## Ti4H3 [P-43m]
r2SCAN results
E_f: -0.28 eV atom⁻¹

## K2Au2TeSe [Pmmn]
PBE results
D_calc: 6.12 g/cc
signed distance to the hull of all other phases (positive above): 37 meV per atom
cohesion energy: 2.83 eV atom⁻¹
density of states at the Fermi energy: 0.04 per eV per atom

## Rb3Na2Os2O11 [P1]
r2SCAN results
E_f: -1.42 eV atom⁻¹

## EuH2B2O3 [P321]
r2SCAN+U, with Eu²⁺ and U = 5 eV results
r2SCAN+U energy of the lowest unoccupied 4f state: 12.0 eV
top of the occupied 4f states (r2SCAN+U): 1.4 eV

## Al2SiCN2 [R3m]
PBEsol, at 300 K with vibrations results
atomic volume at room temperature with phonon contributions (PBEsol): 10.54 Å^3/atom

## Na5Mn6Pd12O36 [P2/m]
r2SCAN+U results
V/N: 13.5 Å^3/atom

## Lu2HfO5 [Cmcm]
HSE06 results
calculated min. direct gap: 5.89 eV

## YMgPt [P-62m]
r2SCAN results
net spin moment: 0.00 μ_B/atom

## CsNaLa2O4 [Pm]
r2SCAN+rVV10 results
elastic shear modulus: 27 GPa
elastic modulus: 69 GPa

## arsenopyrite-type FeAsSe
r2SCAN results
maximum local magnetic moment: 1.14 μ_B
net magnetization: 0.00 T
magnitude of the spin polarization at the Fermi level: 0.0 %
energy change from FM to the most stable non-FM ordering: -24 meV per magnetic atom

## Hg3SeS3 [P1]
HSE06 results
calculated band gap E_g: 1.50 eV

## CsSrP [P4/nmm]
r2SCAN+rVV10 results
D_calc: 3.65 g/cc
signed distance to the hull of all other phases (positive above): -58 meV per atom
cohesion energy: 3.02 eV atom⁻¹

## TlAg3Te2 [C2/m]
r2SCAN+rVV10 results
calculated band gap E_g: 0.60 eV

## LaGaGe [P-6m2], NM calculation
r2SCAN results
D_calc: 6.67 g/cc
cohesion energy: 4.38 eV atom⁻¹
density of states at the Fermi energy: 0.23 per eV per atom

## BaSrSb2As [Fmmm]
PBE results
D_calc: 5.41 g/cc
cohesion energy: 3.20 eV atom⁻¹
density of states at the Fermi energy: 0.31 per eV per atom

## PrOI (praseodymium oxide iodide) [P4/nmm]
PBE results
V/N: 29.6 Å^3/atom
experimental value: volume = 25.49 Å³/atom (diffraction)